DFT results

According to PBE, CuGaSe2 (CGSe) in P63/mmc (-3% biaxial strain in the (0001) plane) has a calculated band-gap energy of 0.00 eV. In experiments on unstrained CuGaSe2 (chalcopyrite), the band gap is 1.7 eV (approximate).
According to HSE06, lacunar spinel V4GaS8 in F-43m (+2.4% uniaxial strain along [001]) has a largest local magnetic moment (spin contribution) of 1.439 μB. Experiment gives V4GaS8 (R3m) an ordered moment of 0.3 μB (for V, the larger of two sites' moments, at 1.5 K, by neutron diffraction, on a powder).
According to SevenNet-l3i5 (machine-learned potential), TiAl2NbCo8 in P3m1 has a lowest optical phonon frequency at Γ (imaginary shown as negative) of 61.69 cm-1.
At the PBEsol level, AgGaSeTe in Cc (+2.4% biaxial strain in the (001) plane) shows a volume of 27.3 Å³/atom.
According to SevenNet-l3i5 (machine-learned potential), Na2LiSbO4 in P-6m2 has a volume of 13.3 Å³/atom.
According to SevenNet-l3i5 (machine-learned potential), HfNbO4 in R-3m has an E_f of -2.85 eV/atom.
According to PBEsol, ScInGa2O6 in P-3m1 (-3% biaxial strain in the (10-10) plane, other dimensions held) has a lowest optical phonon frequency at Γ (imaginary shown as negative) of 96.28 cm-1, a mean high-frequency relative permittivity of 4.371 and a mean long-wavelength refractive index of 2.091.
At the PET-MAD-S 1.6 (machine-learned potential) level, InBPSb in Pmm2 shows an E_f of 0.13 eV/atom.
According to PBE+D3(BJ), TaMo3S8 in P-6m2 (+1.5% biaxial strain in the (0001) plane) has an a of 3.236 Å, a c-axis lattice parameter of 23.94 Å, a density ρ of 5.548 g/cm³, an average nearest-neighbour interatomic distance of 2.427 Å, a min. Mo–1NN distance of 2.418 Å and a longest Mo bond length in the first coordination shell of 2.419 Å.
According to PBE, ordered Ga0.5Al0.5P in P-4m2 (+0.8% uniaxial strain along [100]) has a c-axis lattice parameter of 5.481 Å, a density ρ of 3.143 g/cm³, an average nearest-neighbour interatomic distance of 2.384 Å, a min. Al–1NN distance of 2.380 Å, a longest Al bond length in the first coordination shell of 2.386 Å and a mean strain normal to the load axis of -0.184 %.
According to HSE06@PBE, tetragonal hafnium(IV) oxide has a calculated band-gap energy of 6.48 eV. In the lab, HfO2 (phase not stated) shows a band gap of 5.5 eV.
According to EAM (force field), Fe2Co2PdNi in P4/mmm has a lowest optical phonon frequency at Γ (imaginary shown as negative) of 120.9 cm-1.
At the PBE level, AlGaN2 in R-3m shows a C33 of 559.0 GPa, a C44 of 132.9 GPa, a Voigt-Reuss-Hill Poisson ratio ν_VRH of 0.214, a longitudinal sound speed in the polycrystalline material of 8.874 km/s, a polycrystalline shear wave velocity of 5.353 km/s and a Debye characteristic temperature from elastic data of 844.3 K.
At the mBJ level, ordered Mg0.5Zn0.5SnO3 in R3 shows an effective mass of electrons of 0.35 m₀.
At the PBE level, InAl5N3As3 in P3m1 shows a density ρ of 4.210 g/cm³, an average nearest-neighbour interatomic distance of 2.113 Å, an a of 3.306 Å, a c-axis lattice parameter of 21.52 Å and an avg. NN distance at the As site (4 neighbors) of 2.661 Å.
At the PBEsol+SOC level, TaMoS4 in P-6m2 (+1.5% biaxial strain in the (0001) plane, other dimensions held) shows a mean density of states in a window of roughly ±0.2 eV centred on EF of 0.383 states/eV per atom.
At the MACE-MPA-0 (machine-learned potential) level, In2AlGaO6 in R3 shows a bulk modulus K of 168 GPa.
At the PBEsol level, MgO in Fm-3m shows a VRH shear modulus G of 125.4 GPa, a modulus of elasticity (Hill average) of 297.4 GPa, a C11 of 293.4 GPa, a C12 of 90.38 GPa and a C44 of 144.4 GPa. In experiments on it, the shear modulus is 130.8 GPa (periclase, 298 K), the Young's modulus is 310 GPa (NaCl type, polycrystal), the C11 is 286 GPa (single crystal, 293 K, ultrasonic), the C12 is 95.36 GPa and the C44 is 156.1 GPa (single crystal, 298 K, adiabatic).
At the PBEsol level, GdTiGe in I4/mmm (-1% biaxial strain in the (001) plane) shows a magnetic moment of 2.82 μB per atom. Experiment gives unstrained GdTiGe (I4/mmm) a saturation moment per atom of 2.333 μB (polycrystal, 10 K, saturation magnetisation).
At the PBEsol level, LaGa2 in P6/mmm (-1.5% biaxial strain in the (0001) plane) shows a mean density of states in a window of roughly ±0.2 eV centred on EF of 0.601 states/eV per atom, a mean Fermi velocity ⟨vF⟩ of 4.399 10⁵ m/s, an E_strain of 6.281 meV per atom and a mean biaxial stress (tension positive) of -2.908 GPa.
At the r2SCAN level, TiWO5 in Amm2 (+2.4% biaxial strain in the (001) plane) shows a volume of 13.4 Å³/atom.
At the MACE-MPA-0+D3(BJ) (machine-learned potential) level, Zn5C2Te in P-62m shows a volume of 16.7 Å³/atom.
At the PBEsol level, GeSi11 in Cm (+3.6% biaxial strain in the (001) plane, other dimensions held) shows an effective mass of electrons of 0.28 m₀.
At the PBEsol level, MnFe3Co4 in Cm (+1.6% biaxial strain in the (001) plane) shows an a of 4.925 Å, a length of lattice vector b of 8.020 Å, a c-axis lattice parameter of 4.817 Å, a density ρ of 8.527 g/cm³, an average nearest-neighbour interatomic distance of 2.401 Å and a min. Fe–1NN distance of 2.405 Å.
At the PBEsol level, caesium silver antimony chloride double perovskite (+3% biaxial strain in the (001) plane, other dimensions held) shows a calculated band-gap energy of 1.10 eV.
According to PBE, TiNiSi2 in P4/mmm (+3% biaxial strain in the (001) plane) has a volume of 13.3 Å³/atom.
According to PET-OMat-S (machine-learned potential), GeC in P-6m2 has a volume of 11.4 Å³/atom.
According to r²SCAN+rVV10, Ga6PAs2Sb3 in Pm (+1.5% uniaxial strain along [001]) has an E_strain of 2.067 meV per atom and a longitudinal stress in uniaxial tension (+) or compression (−) of 1.578 GPa.
According to PET-OMat-S (machine-learned potential), ScTaO4 (scandium orthotantalate) in I-4m2 (-1.5% uniaxial strain along [100]) has a volume of 13.4 Å³/atom.
According to PBEsol, NiHg4 in Im-3m has a volume of 22.0 Å³/atom.
According to LDA, Hf2AuAl3 in R-3m (+2.4% biaxial strain in the (11-20) plane) has a mean density of states in a window of roughly ±0.2 eV centred on EF of 0.698 states/eV per atom, an E_strain of 17.64 meV per atom and a mean biaxial stress (tension positive) of 6.803 GPa.
According to optB88-vdW, GaNbS4 in R-3m (on the lattice of InNbS4) has a mean density of states in a window of roughly ±0.2 eV centred on EF of 0.365 states/eV per atom.